Calculated properties

Calculations on orthorhombic SiSn [Pmma] with GFN1-xTB (tight binding) yield a volume of 26.9 Å^3/atom. As measured, unstrained Pd2V (Immm) has a volume of 14.18 Å³/atom (diffraction). Calculations on orthorhombic Pd2V [Immm] (ε_[001] = -1.6%, uniaxial) with PET-MAD-S 1.6 (machine-learned potential) yield a volume of 14.0 Å^3/atom. Calculations on Pb3TeO4I2 [Amm2] with DFT (r2SCAN) yield a volume of 22.8 Å^3/atom. With optPBE-vdW, we obtain for AgCuIn2Se4 [I-4] a volume of 27.6 Å^3/atom.